DFT results

Formula	Space group	System	Method	Remark	Result	measured
S4Se2TiZr2	Cm	neutral Se_S (site 3 of 4), 36-atom cell	r2SCAN	-	computed widest DOS gap near the Fermi level E_F 0.546 eV; computed energy separation between the highest filled and lowest empty states 0.546 eV	-
K3NaO8S2	P-3m1	neutral H_i, 28-atom cell, from the pure elements	PET-OMat-S+D3(BJ) (machine-learned potential)	-	energy of formation 2.2 eV	-
(110)-oriented CHf2N4Ti3 surface	I4mm	4.4 Å film	PBEsol	-	electron work function 2.9 eV	-
GeLa2Ni4Si3	P-4m2	-	MGGAC	-	average DOS within approximately ±0.4 eV of the Fermi level 0.598 states/eV per atom	-
Cu2PtC6N8H6	P-3m1	neutral V_Cu, 69-atom cell, from the pure elements	vdW-DF-C09	doubtful: it includes the strain energy of another functional's geometry	energy of formation 2.5 eV	-
(0001)-oriented BiO3Y surface	R-3	9.8 Å film	HSE06	-	computed VBM–CBM gap 3.9 eV	BiO3Y (defective fluorite-type cubic, Fm-3m): smallest direct gap 3.6 eV (film, spectroscopic ellipsometry and optical transmission)
AlAuCa	P4/nmm	Sn_Al, 1 in 8	r2SCAN	-	average DOS within approximately ±0.4 eV of the Fermi level 0.409 states/eV per atom	-
(10-10)-oriented Nb2TiZn6 surface	P6/mmm	18.9 Å film	PET-OMat-S (machine-learned potential)	-	surface formation energy 1.4 J m⁻²	-
Co3FeNi8	P-31m	-	PET-OMat-S (machine-learned potential)	-	average volume per atom 11 Å³/atom	-
Al2Np	Fd-3m	Sr_Np, 25% Sr	HSE06	-	average DOS within approximately ±0.4 eV of the Fermi level 0.420 states/eV per atom; spin polarization near the Fermi level 7.48 %; total spin moment m_s of the cell 13.42 μB; maximum atom-resolved spin moment 3.997 μB	-
Ni6ScSi6	P-31m	Mn_Ni, 1 in 18	PET-OMat-S (machine-learned potential)	-	substitution energy 0.2 eV	-
K2AgVSe4	Fddd	(100) surface, 7.3 Å film	r²SCAN+D3(BJ)-ATM	-	maximum atom-resolved spin moment 2.111 μB	-